DFT results

r²SCAN+rVV10 predicts that CsYGeBr6 [P312, no. 149] has a basal-plane hole effective mass of 16 m_e and a c-axis hole mass m_h,c of 43 m_e. r²SCAN predicts that BaMgSn [Pnma, no. 62] has a shear modulus of elasticity of 23.7 GPa, a modulus of elasticity in tension of 57.8 GPa, a Poisson's ratio (μ) of 0.22, a volumetric mass density of 4.77 g/cm3, a hydrostatic bulk modulus of 33.2 GPa and a universal anisotropy factor A_U of 1.1. r²SCAN predicts that RhPt3 [Cmmm, no. 65] has an interband contribution to ε_2 at 0.5 eV of 135, an interband contribution to ε_2 at 0.75 eV of 76, an interband contribution to ε_2 at 1 eV of 54, an interband contribution to ε_2 at 1.25 eV of 43, an interband contribution to ε_2 at 1.5 eV of 36 and an interband contribution to ε_2 at 2 eV of 23. r²SCAN predicts that the 119Sn nuclear gamma resonance (NGR) spectrum of In4Ga5Sn [P4/nmm, no. 129] has a chemical isomer shift of tin relative to SnO2 or CaSnO3 of 3.16 mm/s, a QS(Sn) of -0.01 mm/s, a principal EFG component V_zz at the Sn site of 0.123 ×10²¹ V/m² and an EFG asymmetry parameter η at the Sn site of 0.04. r²SCAN gives MoTeO6 [R-3, no. 148] an E above hull of 56 meV atom⁻¹, a cohesion energy of 4.56 eV atom⁻¹, a volumetric mass density of 5.49 g/cm3 and a formation enthalpy with spin-orbit coupling of -1.435 eV atom⁻¹. r²SCAN predicts that CaAl2SiO6 [C2, no. 5] has a bulk-to-shear modulus ratio of 1.70, a P-wave velocity V_P of 8.83 km s⁻¹, a transverse speed of sound of 5.07 km s⁻¹, an average sound velocity of 5.63 km s⁻¹, a Debye temperature (Θ_D) of 765 K and a minimum lattice thermal conductivity κ_min of 2.2 W/(m K). In the lab, CaAl2SiO6 (alloy, C2/c) shows a Debye temperature of 820 K (calorimetric, T^3 law applied to the lowest-temperature adiabatic heat capacities). r²SCAN predicts that ordered Mg2.5Zn0.5PdIn [P4/mbm, no. 127] has an E_form of -0.30 eV atom⁻¹. r²SCAN gives SrAg6Al2 [P4/mmm, no. 123] a L* value of 90, a CIELAB a* (+ red, − green) of 0.00, a CIELAB b* (+ yellow, − blue) of 4 and a CIELAB chroma of 4. r²SCAN predicts that La2CoPt [Amm2, no. 38] has a d(log moment)/d(log volume) of 2.09 and a hydrostatic bulk modulus of 62.5 GPa. r²SCAN predicts that ordered Ba0.5Ca0.5TiO3 [Amm2, no. 38] has a conduction-band effective mass along a of 0.57 m_e, an electron mass parallel to the b-axis of 0.58 m_e and an electron m* (∥ c) of 31 m_e. r²SCAN+rVV10 gives BaSr2SiO [P4/mmm, no. 123] a magnitude of the Sr quadrupole coupling constant of 66.8 MHz, a highest ν_NQR(Sr) of 11.1 MHz, a principal EFG component V_zz at the Si site of 1.69 ×10²¹ V/m², an EFG asymmetry parameter η at the Si site of 0.00, a principal EFG component V_zz at the O site of -2.21 ×10²¹ V/m² and an EFG asymmetry parameter η at the O site of 0.00. r²SCAN+U predicts that La2CoSnO6 [C2/m] has a magnitude of the spin contribution to the cobalt magnetic moment in the presence of SOC of 2.60 μB.